Calculated properties

PBEsol run on tantalum monoarsenide (TaAs) (I41md, no. 109), +0.8% biaxial strain in the (001) plane finished: softest optical mode frequency at q = 0 (negative if unstable) = 124.0 cm-1
LDA run on ordered Si0.5Ge0.5 (R-3m, no. 166), +1.5% uniaxial strain along [0001], other dimensions held finished: computed energy band gap = 0.2 eV; vs experimental value: Si0.5Ge0.5 (alloy, amorphous): optical gap = 1.43 eV (film, hydrogenated a-Si,Ge:H, about 50 at.% Ge, magnetron sputtered, Tauc plot)
WC run on Ge2 Ni1 Pd1 (Pmc21, no. 26), -4.5% biaxial strain in the (001) plane finished: computed energy band gap = 0.0 eV
PBE run on Mo1 Nb1 Se4 (P21/m, no. 11) (remark: doubtful: it includes the strain energy of another functional's geometry) finished: formation enthalpy = -0.7 eV atom⁻¹
PBE run on ordered Hg0.5Cd0.5Te (P63mc, no. 186) finished: softest optical mode frequency at q = 0 (negative if unstable) = 19.26 cm-1
r2SCAN run on Cd2 Pb3 Se5 (C2/m, no. 12), +1% biaxial strain in the (001) plane finished: cell parameter a = 13.33 angstrom, b = 6.126 angstrom, unit cell dimension c = 9.360 angstrom, density ρ = 7.556 g/cm³, mean nearest-neighbour (NN) spacing = 2.870 angstrom, distance from cadmium to the closest atom in its first coordination shell = 2.776 angstrom
PBEsol run on tetrataenite (FeNi), -2% biaxial strain in the (001) plane finished: cell parameter a = 2.424 angstrom, unit cell dimension c = 3.592 angstrom, density ρ = 9.011 g/cm³, mean nearest-neighbour (NN) spacing = 2.424 angstrom, distance from iron to the closest atom in its first coordination shell = 2.424 angstrom, maximum distance from Fe to its first-shell neighbors = 2.483 angstrom; vs experimental value: unstrained FeNi (tetrataenite, P4/mmm): a = 2.533, c = 3.582 Å (X-ray diffraction), density = 8.275 g/cm³ (calculated from cell)
PET-OMAD-S (machine-learned potential) run on ordered Hf0.5Zr0.5C (P4/mmm, no. 123), -1.5% uniaxial strain along [100] (remark: without LO-TO splitting) finished: maximum zone-center phonon frequency (no LO-TO splitting) = 546 cm-1
PET-OMat-S (machine-learned potential) run on GeSc2Se2Te2 (C2) finished: atomic volume = 27 Å³ per atom
rev-vdW-DF2 run on Mo1 Nb1 Se2 Te2 (P-6m2, no. 187) finished: atomic volume = 23 Å³ per atom
PBEsol run on Pd1 Ti2 Zn1 (P4/mmm, no. 123) finished: density of states within about 0.2 eV of the Fermi energy = 1.043 states/eV per atom, mean Fermi speed = 2.732 10⁵ m/s
r2SCAN+D3(BJ) run on F2 H1 P1 (P212121, no. 19), +2% biaxial strain in the (001) plane finished: cell parameter a = 4.352 angstrom, b = 6.219 angstrom, unit cell dimension c = 7.474 angstrom, density ρ = 2.298 g/cm³, mean nearest-neighbour (NN) spacing = 1.508 angstrom, distance from fluorine to the closest atom in its first coordination shell = 1.601 angstrom
rev-vdW-DF2 run on ordered GeS0.25Se0.75 (Pm, no. 6), +1.2% biaxial strain in the (001) plane finished: hole effective mass mh* harmonically averaged over directions = 0.538 m_0, energy difference ΔE with respect to the unstrained lattice = 1.728 meV atom⁻¹, mean in-plane stress σ∥ (positive = tensile) = 1.080 GPa
PBE run on lanthanum aluminum oxide (LaAlO3) (P3m1, no. 156) finished: formation enthalpy = -2.8 eV atom⁻¹; vs experimental value: La2Al2O6 (R-3c): formation enthalpy = -3588 kJ/mol (298 K)
r2SCAN+D3(BJ) run on arsenous iodide (AsI3) (R-3, no. 148), +1.6% uniaxial strain along [1-100] finished: unit cell dimension c = 20.65 angstrom, density ρ = 4.842 g/cm³, mean strain normal to the load axis = -0.157 %; vs experimental value: unstrained AsI3 (hexagonal, R-3): density = 4.73 g/cm³ (298 K); unstrained AsI3 (rhombohedral molecular, R-3): a = 7.208, c = 21.415 Å (300 K, hexagonal setting, synchrotron powder XRD)
HSE06@PBE run on PbHgS2 (R3m) finished: computed energy band gap = 1.0 eV
PBE run on Ca1 Hf1 P4 Pd4 (C2/m, no. 12), +2% uniaxial strain along [010] finished: maximum distance from Pd to its first-shell neighbors = 3.046 angstrom, mean strain normal to the load axis = -0.891 %
PBEsol run on Ge2 Nb1 Si2 Ti1 (F222, no. 22), +2% uniaxial strain along [010] finished: computed energy band gap = 0.0 eV
rev-vdW-DF2 run on C7 Mo6 W1 (P-6m2, no. 187), at 6 GPa finished: density of states within about 0.4 eV of the Fermi energy = 0.213 states/eV per atom
PBEsol run on Mg8S5Se3 (P3m1) finished: electron band mass = 0.23 m_0
PBEsol run on Nb1 O5 Ta1 (Pm, no. 6), +1.5% biaxial strain in the (001) plane finished: maximum distance from Nb to its first-shell neighbors = 2.217 angstrom, relative change in the (001) interplanar spacing = -0.931 %
HSE06@PBE run on Ga5 In1 N6 (P31m, no. 157), +2% biaxial strain in the (10-10) plane, other dimensions held finished: computed smallest direct gap = 2.235 eV
SCAN run on ordered InP0.5As0.5 (Pmn21, no. 31) finished: electron band mass = 0.04 m_0
PET-OMat-S (machine-learned potential) run on Fe3 La1 Sn2 (P6/mmm, no. 191) (remark: without LO-TO splitting) finished: maximum zone-center phonon frequency (no LO-TO splitting) = 258 cm-1